## MnTi5Nb18O36 (space group P3)
r2SCAN+U results
remark: the magnetic order is undecided
largest atomic moment: 3.97 μB
magnetisation: 0.04 T
lead of parallel spins over the best other order: 0.0 meV per magnetic atom

## tetragonal intermetallic NbMn2Ni9 (space group P4/mmm, no. 123)
r²SCAN results
remark: the magnetic order is undecided
largest atomic moment: 3.56 μB
magnetisation: 0.94 T
size of the spin polarisation at Fermi level: 38 %
lead of parallel spins over the best other order: 3 meV per magnetic atom

## cubic titanium palladium gallium nitride (Ti6PdGaN2) (space group Fm-3m, no. 225)
r²SCAN results
remark: the magnetic order is undecided
largest atomic moment: 0.21 μB
magnetisation: 0.15 T
size of the spin polarisation at Fermi level: 52 %
lead of parallel spins over the best other order: 1.5 meV per magnetic atom

## monoclinic Mn2O(PO4) (space group C2/c, no. 15)
r2SCAN+U results
largest atomic moment: 4.22 μB
magnetisation: 0.00 T
lead of parallel spins over the best other order: -32 meV per magnetic atom

## Tl2MnGeTe4 (space group I-42m)
r2SCAN+rVV10 results
largest atomic moment: 4.37 μB
magnetisation: 0.00 T
lead of parallel spins over the best other order: -22 meV per magnetic atom

## rhombohedral terbium monobromide (TbBr) (space group R-3m, no. 166)
r2SCAN+rVV10 results
remark: 4f moments left out
largest atomic moment: 0.13 μB
magnetisation: 0.00 T
lead of parallel spins over the best other order: -14 meV per magnetic atom

## monoclinic AgCrP2Se6 (space group C2/c, no. 15)
r2SCAN+rVV10 results
remark: the magnetic order is undecided
largest atomic moment: 2.91 μB
magnetisation: 0.00 T
lead of parallel spins over the best other order: 0.0 meV per magnetic atom

## spinel nickel germanate
r2SCANh results
largest atomic moment: 1.69 μB
magnetisation: 0.00 T
lead of parallel spins over the best other order: -2 meV per magnetic atom
observed: ordered moment = 2.2 μB (spinel, for Ni, neutron diffraction)

## tetragonal intermetallic MnFePd6 (space group P4/mmm, no. 123)
r²SCAN results
largest atomic moment: 4.14 μB
magnetisation: 0.93 T
size of the spin polarisation at Fermi level: 45 %
lead of parallel spins over the best other order: 67 meV per magnetic atom

## triclinic sodium barium rhodium arsenide (Na15Ba12RhAs16) (space group P1, no. 1)
r2SCAN+rVV10 results
remark: the magnetic order is undecided
largest atomic moment: 1.04 μB
magnetisation: 0.00 T
size of the spin polarisation at Fermi level: 0.00 %
lead of parallel spins over the best other order: -4 meV per magnetic atom

## monoclinic FeSb2Se4 (space group C2/m, no. 12)
r2SCAN+rVV10 results
largest atomic moment: 3.38 μB
magnetisation: 0.00 T
lead of parallel spins over the best other order: -31 meV per magnetic atom

## spinel cobalt gallate
r2SCAN+U+rVV10 results
largest atomic moment: 2.51 μB
magnetisation: 0.00 T
lead of parallel spins over the best other order: -10 meV per magnetic atom

## hexagonal vanadium nitride (V3N2) (space group P6_3/mmc, no. 194)
r²SCAN results
remark: the magnetic order is undecided
largest atomic moment: 0.50 μB
magnetisation: 0.00 T
size of the spin polarisation at Fermi level: 0.00 %
lead of parallel spins over the best other order: -2 meV per magnetic atom

## Fe3Al3Ge2 (space group P-1)
r²SCAN results
largest atomic moment: 1.94 μB
magnetisation: 0.00 T
size of the spin polarisation at Fermi level: 0.00 %

## cubic tungsten manganese carbide (W3Mn3C) (space group Fd-3m, no. 227)
r²SCAN results
largest atomic moment: 2.90 μB
magnetisation: 0.40 T
size of the spin polarisation at Fermi level: 10 %

## Gd2MgO4 (space group Pnma)
r²SCAN results
largest atomic moment: 6.85 μB
magnetisation: 0.00 T
lead of parallel spins over the best other order: -4 meV per magnetic atom

## monoclinic barium vanadium sulfide (Ba2VS4) (space group P2_1/m, no. 11)
r²SCAN results
remark: the magnetic order is undecided
largest atomic moment: 0.85 μB
magnetisation: 0.06 T

## orthorhombic intermetallic GdMg2Ir (space group Cmcm, no. 63)
r²SCAN results
remark: the magnetic order is undecided
largest atomic moment: 7.10 μB
magnetisation: 0.00 T
size of the spin polarisation at Fermi level: 0.00 %
lead of parallel spins over the best other order: -1 meV per magnetic atom

## rhombohedral silver chromium diselenide (AgCrSe2) (space group R3m, no. 160)
r2SCAN+rVV10 results
largest atomic moment: 2.91 μB
magnetisation: 0.00 T
lead of parallel spins over the best other order: -2 meV per magnetic atom
observed: ordered moment = 2.55 μB (for Cr, powder neutron diffraction), saturation moment per atom = 0.7 μB (hexagonal delafossite-type, polar R3m, single crystal, in a saturating field, pulsed-field magnetization)

## orthorhombic calcium aluminum vanadium oxide (Ca2AlVO5) (space group Ima2, no. 46)
r²SCAN results
largest atomic moment: 1.40 μB
magnetisation: 0.00 T
lead of parallel spins over the best other order: -24 meV per magnetic atom

## triclinic calcium molybdenum oxide (Ca2Mo3O8) (space group P-1, no. 2)
r2SCAN+U results
remark: the magnetic order is undecided
largest atomic moment: 1.08 μB
magnetisation: 0.13 T

## cubic intermetallic GdPdCu4 (space group F-43m, no. 216)
r²SCAN results
largest atomic moment: 7.11 μB
magnetisation: 1.01 T
size of the spin polarisation at Fermi level: 28 %
lead of parallel spins over the best other order: 22 meV per magnetic atom

## orthorhombic gadolinium titanium oxide (Gd2TiO5) (space group Pnma, no. 62)
r2SCAN+U results
remark: the magnetic order is undecided
largest atomic moment: 6.87 μB
magnetisation: 0.00 T
lead of parallel spins over the best other order: -3 meV per magnetic atom

## Mo31O45(TeO3) (space group R3)
r2SCAN+U results
remark: the magnetic order is undecided
largest atomic moment: 1.77 μB
magnetisation: 0.05 T
lead of parallel spins over the best other order: -190 meV per magnetic atom

## monoclinic intermetallic Ti4TaV (space group C2/m, no. 12)
r²SCAN results
largest atomic moment: 1.97 μB
magnetisation: 0.00 T
size of the spin polarisation at Fermi level: 0.00 %
lead of parallel spins over the best other order: -144 meV per magnetic atom

## orthorhombic rubidium gadolinium bis(molybdate) (RbGdMo2O8) (space group Pbcn, no. 60)
r²SCAN results
remark: the magnetic order is undecided
largest atomic moment: 6.87 μB
magnetisation: 0.00 T
lead of parallel spins over the best other order: 0.0 meV per magnetic atom

## Mg3MnO4 (space group R-3m)
r2SCAN+U results
largest atomic moment: 4.23 μB
magnetisation: 0.00 T
lead of parallel spins over the best other order: -52 meV per magnetic atom

## rhombohedral intermetallic Co2Pd3 (space group R-3m, no. 166)
r²SCAN results
largest atomic moment: 2.11 μB
magnetisation: 0.83 T
size of the spin polarisation at Fermi level: 66 %
lead of parallel spins over the best other order: 7 meV per magnetic atom

## orthorhombic ordered Hf0.5Zr13.5Te13 (space group Amm2, no. 38)
r²SCAN results
largest atomic moment: 0.26 μB
magnetisation: 0.00 T
size of the spin polarisation at Fermi level: 0.00 %

## orthorhombic intermetallic Mn2Co3Al (space group Cmmm, no. 65)
r²SCAN results
largest atomic moment: 2.95 μB
magnetisation: 1.38 T
size of the spin polarisation at Fermi level: 66 %
lead of parallel spins over the best other order: 50 meV per magnetic atom

## Cu2SiO4 (space group I41/amd)
r²SCAN results
largest atomic moment: 0.68 μB
magnetisation: 0.00 T
lead of parallel spins over the best other order: -11 meV per magnetic atom

## hexagonal titanium germanide (Ti2Ge) (space group P6_3/mmc, no. 194)
r2SCAN+rVV10 results
largest atomic moment: 0.39 μB
magnetisation: 0.00 T
size of the spin polarisation at Fermi level: 0.00 %
lead of parallel spins over the best other order: -6 meV per magnetic atom